BLYP gives SnSi2Ge6C (Cm) (remark: doubtful: it includes the strain energy of another functional's geometry) a ΔEf of 0.31 eV per atom. rVV10 predicts that Sr2TeBr2 (R-3m) has a lowest optical phonon frequency at Γ (imaginary shown as negative) of 55.10 cm-1. r2SCAN gives a S-on-N substitution (next to 4 Sc and 1 Y) in YSc2N3 (Cmcm) (1-in-18 replacement) a substitution energy of 0.99 eV. SOGGA11 predicts that a B-on-C substitution (site 3 of 5) in W2TiSi2C5 (R3m) (1-in-20 replacement) has a near-Fermi-level density of states (DOS, window half-width ≈ 0.4 eV) of 0.396 states/eV per atom. HSE06 gives beryllium diphosphide (P2_1/c) a theoretical band gap of 1.73 eV. PET-OMAD-S+D3(BJ) (machine-learned potential) gives Mg4Al3GaTe4Se6 (Cm) a cell volume per atom of 24.1 Å³/atom. PBEsol predicts that a Zn-on-Ni substitution (site 2 of 2) in TiNi4Al5 (P4/mmm) (1-in-16 replacement) has a near-Fermi-level density of states (DOS, window half-width ≈ 0.4 eV) of 0.481 states/eV per atom. HSE06 gives a Ga-on-In substitution in ZrRhNiIn (F-43m) (1-in-8 replacement) a near-Fermi-level density of states (DOS, window half-width ≈ 0.4 eV) of 0.592 states/eV per atom. HSE06 gives ordered Si0.5Sn0.5 (Pmna) a near-Fermi-level density of states (DOS, window half-width ≈ 0.4 eV) of 0.072 states/eV per atom. PBEsol predicts that NiTi (Pnma) has a cell volume per atom of 13.1 Å³/atom. Measurements on NiTi (P21/m) find a volume of 13.64 Å³/atom (diffraction). HSE03 gives gadolinium orthoniobate (P2/c) a maximum local spin moment of 6.939 μB. PBEsol0 gives Sn2PbGe2STe4 (P1) a median of the energy distribution of optical transitions of 2.953 eV. PBEsol gives Y2ScGa6 (P6/mmm) a near-Fermi-level density of states (DOS, window half-width ≈ 0.2 eV) of 0.470 states/eV per atom. HISS predicts that a (001) film of ZrGa2Al3 (about 12 Å thick (on the ordered crystal's own axes), with Zn for the outermost Al) has a theoretical band gap of 0.00 eV. PBEsol predicts that EuAu2Ge2 (Fmmm) has a cell volume per atom of 20.1 Å³/atom. r2SCAN gives a Sr-on-Eu substitution in EuPtGe (P2_13) (1-in-8 replacement) a substitution energy of 0.14 eV.